{"compound": "HfS6SnZr", "space_group": "P3m1", "method": "SevenNet-0 (machine-learned potential)", "cell volume per atom [Å^3/atom]": 21.1}
{"compound": "Mo2S3Se", "space_group": "R3m", "system": "-1% biaxial strain in the (0001) plane", "method": "GFN1-xTB (tight binding)", "remark": "doubtful: it relaxed to a cell whose proportions differ from the given one's by over 8%", "cell volume per atom [Å^3/atom]": 17.9}
{"compound": "Lu3V3Sb4", "space_group": "I-43d", "method": "PBE", "cell volume per atom [Å^3/atom]": 25.1}
{"compound": "HfMgO7Si2", "space_group": "C2", "method": "PBE", "cell volume per atom [Å^3/atom]": 11.8}
{"compound": "C2MoSi", "space_group": "P3m1", "system": "biaxially strained by -0.75% in the (0001) plane", "method": "PBE", "cell volume per atom [Å^3/atom]": 11.5}
{"compound": "GeMg2N4Si", "space_group": "Pc", "method": "PBE+D3", "cell volume per atom [Å^3/atom]": 11.5}
{"compound": "CrMoN", "space_group": "P4/nmm", "method": "MACE-MPA-0 (machine-learned potential)", "cell volume per atom [Å^3/atom]": 10.8}
{"compound": "Bi2LiMn", "space_group": "P4/nmm", "method": "PBEsol", "remark": "not the ground state", "cell volume per atom [Å^3/atom]": 22.9}
{"compound": "MoP", "space_group": "P-6m2", "system": "-0.8% uniaxial strain along [11-20]", "method": "PBE", "cell volume per atom [Å^3/atom]": 14.5, "experiment": "unstrained MoP (P-6m2): volume 14.35 Å³/atom (diffraction)"}
{"compound": "HfCoNiSi2", "space_group": "I-4m2", "method": "r²SCAN", "cell volume per atom [Å^3/atom]": 13.2}
{"compound": "layered LiCoO2", "space_group": "R-3m", "method": "AM05", "cell volume per atom [Å^3/atom]": 7.9, "experiment": "volume 8.06 Å³/atom (diffraction)"}
{"compound": "zinc tin trioxide", "space_group": "R32", "system": "biaxially strained by -1% in the (0001) plane", "method": "PBEsol+D3", "cell volume per atom [Å^3/atom]": 11.3}
{"compound": "Al2As3Ga4P3", "space_group": "P3m1", "system": "-1% uniaxial deformation along [11-20]", "method": "PBEsol", "cell volume per atom [Å^3/atom]": 21.3}
{"compound": "Ag3LiS2", "space_group": "Ibam", "system": "+1.5% uniaxial deformation along [100]", "method": "vdW-DF", "cell volume per atom [Å^3/atom]": 23.8}
{"compound": "TaSi2", "space_group": "I4/mmm", "method": "PET-OMAD-S (machine-learned potential)", "cell volume per atom [Å^3/atom]": 14.4, "experiment": "TaSi2 (P6422): volume 14.47 Å³/atom (diffraction)"}
{"compound": "Fe4S3Te", "space_group": "P4mm", "system": "+3% biaxial strain in the (001) plane", "method": "PBE+D3(BJ)", "remark": "doubtful", "cell volume per atom [Å^3/atom]": 17.1}